DFT results

1. rhombohedral Ba2LaTaO6 in R-3, under biaxial strain of -1.5% in the (11-20) plane: r2SCAN (remark: doubtful: two programs disagree under PBEsol) conduction-band effective mass 0.77 m0
2. coesite (SiO2), under biaxial strain of +1% in the (100) plane: SevenNet-0 (machine-learned potential) atomic volume 12.1 Å³/atom; vs measured: unstrained SiO2 (C2/c): volume = 12.71 Å³/atom (diffraction)
3. MoCuCo in P21/m, on the lattice of MoIrCo: HSE06 computed bandgap energy 0.00 eV
4. trigonal ordered ZnSe0.8Te0.2 in P3m1: HSE06 computed bandgap energy 1.50 eV
5. cubic Ni2SiO4 in Fd-3m, under biaxial strain of +2% in the (001) plane: HSE06 highest spin moment of any atom 1.719 μ_B; vs measured: unstrained Ni2SiO4 (Pnma): ordered moment = 2.08 μB (for Ni, 2 K, neutron powder diffraction)
6. orthorhombic RuCrAs2 in Pmc2_1: vdW-DF-C09 net spin moment 0.58 μB/atom
7. triclinic ordered RbTe0.5Se0.5S2 in P1, uniaxial [001] strain of +2.4%: HSE06 conduction-band effective mass 0.86 m0
8. UAuSb2 in P4/nmm: HSE06 computed bandgap energy 0.00 eV
9. tetragonal Ti6CoAg in I4/mmm: r2SCAN C33 146.1 GPa, C44 76.78 GPa, VRH Poisson's ratio 0.329, polycrystalline longitudinal elastic wave velocity v_l 5.806 km/s, S-wave velocity of the polycrystalline material 2.931 km/s, Debye characteristic temperature from elastic data 388.6 K
10. double perovskite Sr2AlTaO6: PBEsol atomic volume 11.8 Å³/atom
11. hexagonal CrPt3 in P6_3/mmc: MACE-MPA-0 (machine-learned potential) C44 48.72 GPa, VRH Poisson's ratio 0.342, polycrystalline longitudinal elastic wave velocity v_l 4.329 km/s, S-wave velocity of the polycrystalline material 2.120 km/s, Debye characteristic temperature from elastic data 288.0 K
12. tetragonal La2Ir3GaSi4 in P-4m2, under 1.5 GPa: vdW-DF mean density of states in a window of roughly ±0.2 eV centred on E_F 0.638 states/eV per atom
13. monoclinic InB3NP3 in Pm, under 12 GPa: PET-OMat-S (machine-learned potential) atomic volume 11.7 Å³/atom
14. triclinic Ca2CrN3 in P-1: GAM atomic volume 14.1 Å³/atom; vs measured: volume = 13.78 Å³/atom (173 K, diffraction)
15. trigonal BaZn2Bi2 in P-3m1: PET-OMAD-S (machine-learned potential) (remark: without LO-TO splitting) ω_max(Γ) 140 cm^-1
16. tetragonal ordered In2.5Ga0.5Te4 in I-4: MACE-MPA-0 (machine-learned potential) shear modulus (VRH average) 9.86 GPa, E_VRH 26.65 GPa, C11 48.91 GPa, C12 18.60 GPa, C13 24.61 GPa, C33 35.82 GPa